[PBEsol] Mo2WCo5Ni4 in #25, at 6 GPa: theoretical band gap = 0.00 eV
[HSE06] MgTa2S4 in #58: theoretical band gap = 0.90 eV
[BLYP] eta2-AlCu, +0.75% biaxial strain in the (001) plane: theoretical band gap = 0.00 eV; vs experiment: unstrained AlCu (C2/m): band gap 0 eV (metallic, no gap)
[HSE06+D3(BJ)] Sn3S4SeTe in #156: theoretical band gap = 0.00 eV
[LAK] ordered Zr0.5Hf0.5N in #156: theoretical band gap = 0.00 eV
[GW (G0W0 from PBE)] CdTiO3 in Pnma, -0.8% uniaxial strain along [001]: theoretical band gap = 3.67 eV; vs experiment: unstrained CdTiO3 (Pnma): band gap 2.8 eV (powder, diffuse reflectance)
[HISS] GdAg2In in #123, P4/mmm order with 33% unlike pairs: theoretical band gap = 0.00 eV
[OFR2] BaSrCaFeO6 in #216: theoretical band gap = 0.00 eV
[GW (G0W0 from PBE)] titanium monosulphide in #187, at 8 GPa: theoretical band gap = 0.00 eV
[r2SCAN] PdV7Ge4 in #164: theoretical band gap = 0.00 eV
[HSE06] ordered HgS0.25Se0.5Te0.25 in #99: theoretical band gap = 0.00 eV
[PBEsol] MgAg2ZrSe4 in #82, +3.6% biaxial strain in the (001) plane: theoretical band gap = 1.42 eV
[PBEsol] ordered Cd0.125Hg0.875Te in #12: theoretical band gap = 0.00 eV
[GW (G0W0 from r2SCAN)] CsGeSbBr6 in #149: theoretical band gap = 4.32 eV
[mBJ] β-MoSi2 in P6222, -1.5% uniaxial strain along [0001] (remark: doubtful: the gap is so narrow that the bands may be crossed or inverted): theoretical band gap = 0.08 eV
[DSH] ZnSiPBi in Cc: theoretical band gap = 0.90 eV
[LDA] ScNi4Zn in #216: theoretical band gap = 0.00 eV
[PBEsol] ScAl3N4 in R3m, on the lattice of GaAl3N4: theoretical band gap = 3.05 eV
[HSE06+D3] C30H36Br2N2S4 in #2: theoretical band gap = 1.28 eV
[PBE0] ordered Cd0.75Hg0.25Se in #6, -1.2% biaxial strain in the (100) plane: theoretical band gap = 1.75 eV
[rev-vdW-DF2] NbWMoTe6 in #156: theoretical band gap = 0.00 eV
[r2SCAN] Nb2Ni in #69, on the lattice of Nb2Pd: theoretical band gap = 0.00 eV
[TM] Zn3FeS4 in #121: theoretical band gap = 0.00 eV
[r2SCAN+D3(BJ)] C5H6N2O5 in P-1: theoretical band gap = 2.68 eV